First-principles data

1. zinc metastannate (space group C2/m): GGA-PBEsol formation energy -1.6 eV/atom
2. ordered Mg0.25Zn0.75O (space group Cm), biaxially strained by -2.4% in the (11-20) plane: HSE calculated widest gap near the Fermi level 2.964 eV, calculated gap between filled and empty levels 2.964 eV; vs experiment: Mg0.25Zn0.75O (alloy, P63mc): band gap = 3.83 eV (film, optical absorption)
3. magnesia(0 0 1) surface, slab thickness = 12.6 Å: PBE0@PBE calculated smallest direct gap 5.928 eV; vs experiment: bulk MgO (Fm-3m): band gap = 7.77 eV
4. GaAuTe2(11-20) surface (space group P3m1), slab thickness = 8.8 Å: PBE+D3(BJ) ionization energy 5.0 eV
5. cubic spinel germanium(IV) nitride, C(N) center, C doping level: 12.5%: r²SCAN calculated widest gap near the Fermi level 1.447 eV, calculated gap between filled and empty levels 0.000 eV
6. ordered Sn0.0625Ge0.9375 (space group Cm), P(Ge) center (site 9 of 15), substitution level 1/30: r²SCAN (remark: doubtful) density of states within about 0.4 eV of the Fermi level 0.129 states/eV per atom
7. Sn3SiGe4 (space group P3m1), neutral Sn interstitial, 32-atom cell, from the pure elements: GGA-PBE formation energy 1.0 eV
8. ordered GaP0.5As0.5 (space group P3m1), V(As) (q = 0) center, 36-atom supercell: HSE03 largest spin moment on one atom 0.088 μB
9. CsB3H3 (space group Fm-3m): r2SCAN0 calculated band gap 6.0 eV
10. In3NAsSb (space group P3m1), Se substituting for As, 1 in 4: GGA-PBE substitution energy -0.5 eV
11. SnSi2CGe2(0 1 0) surface (space group Cm), slab thickness = 5.5 Å: GGA-PBE work function 4.4 eV
12. LiSbF2Br2(1 0 0) surface (space group Pmn2_1), slab thickness = 7.8 Å: PBE0@PBE calculated band gap 4.9 eV
13. Si2CGe (space group P3m1), B(C) center (site 2 of 2), B doping level: 25%: GGA-PBEsol density of states within about 0.4 eV of the Fermi level 0.162 states/eV per atom
14. ordered HfGe0.5Si0.5O4 (space group I-4): MACE-MPA-0 (machine-learned potential) bulk modulus 223 GPa
15. TaNbS2Se2 (space group C2/m), sheet, 2 layers: PBE+D3(BJ) cleavage energy 0.6 J/m2
16. ordered CdSn0.5Ge0.5O3 (space group R3): GGA-PBEsol volume 11 Å³/atom